Within DFT (PBEsol), In2Ti2O7 in C2/m is found to have a bulk modulus of 135 GPa.
Br6CdIrRb in P312 was studied in LAK (remark: doubtful: it includes the strain energy of another functional's geometry), where its formation energy equals -1.15 eV per atom.
Within DFT (PBEsol), Ag2CuSSe3Si in Cm is found to have a density of states within about 0.2 eV of the Fermi level of 0.609 states/eV per atom.
AgCNS in Pnnm ((001) in-plane biaxial strain of -1.5%) was studied in DFT (PBEsol), where its computed band gap equals 2.15 eV. When AgCNS (C2/c) is measured, the band gap is 3.4 eV (powder, nanostructure, diffuse reflectance).